Simulation summary

r2SCAN+rVV10 predicts that Ag₂C₂F₁₂FeO₄Sb (space group Cm, monoclinic) has a calculated energy gap of 0.55 eV.

r2SCAN gives CuNbO₄ (space group C2/m, monoclinic) a calculated energy gap of 0.00 eV.

HSE06 predicts that Cu₂Se (space group P42₁2, tetragonal) has a calculated energy gap of 0.00 eV. As measured, Cu2Se (cubic, Fm-3m) has a band gap of 1.4 eV (indirect).

r2SCAN+U gives CaNiO₄Sc (space group P1̄, triclinic) a calculated energy gap of 0.00 eV.

r2SCAN+rVV10 gives AsSbSn₃ (space group R3̄m, rhombohedral) a calculated energy gap of 0.00 eV.

an optimally tuned hybrid predicts that Be(NO3)F (space group I212121) has a calculated energy gap of 9.23 eV.

r2SCAN gives Mn2Cu (space group Immm) a calculated energy gap of 0.00 eV.

HSE06 gives GeSeS (space group I212121) a calculated energy gap of 2.72 eV.

HSE06 predicts that Cu₂NbO₁₁Ta₃ (space group C2/c, monoclinic) has a calculated energy gap of 2.22 eV.

r2SCAN predicts that In5Si2 (space group Cmcm) has a calculated energy gap of 0.00 eV.

r2SCAN gives C₃Zr₄ (space group P2/c, monoclinic) a calculated energy gap of 0.00 eV.

r2SCAN gives Ge₂W₃ (space group C2/m, monoclinic) a calculated energy gap of 0.00 eV.

HSE06 gives LiO₂Sc (space group I4₁/amd, tetragonal) a calculated energy gap of 5.76 eV.

r2SCAN predicts that HfMoN (space group P4/nmm, tetragonal) has a calculated energy gap of 0.00 eV.

r2SCAN predicts that AuGaO₄Zr (space group P4/nmm, tetragonal) has a calculated energy gap of 0.00 eV.

HSE06 gives As2O3F4 (space group C2/c) a calculated energy gap of 4.45 eV.

HSE06 predicts that Nb2MoO6 (space group P21/m) has a calculated energy gap of 0.99 eV.

r2SCAN predicts that O₆Pb₂ReTc (space group Imma, orthorhombic) has a calculated energy gap of 0.00 eV.

r2SCAN gives Mn₄NbV (space group F4̄3m, cubic) a calculated energy gap of 0.00 eV.

HSE06 predicts that Pb₄Po₃Sr₁₂Te₁₃ (space group Im3̄m, cubic) has a calculated energy gap of 1.86 eV.

HSE06 gives MgS₄Zn₃ (space group C2, monoclinic) a calculated energy gap of 3.06 eV. In experiments on Zn0.75Mg0.25S (alloy, P63mc), the band gap is 3.95 eV (film, 300 K, optical transmission).

r2SCAN predicts that NSi (space group P6₃/mmc, hexagonal) has a calculated energy gap of 1.61 eV.

r2SCAN predicts that AlBeRh₂ (space group P4/mmm, tetragonal) has a calculated energy gap of 0.00 eV.

HSE06 predicts that CaCdK₂Sb₂ (space group Pmc2₁, orthorhombic) has a calculated energy gap of 1.02 eV.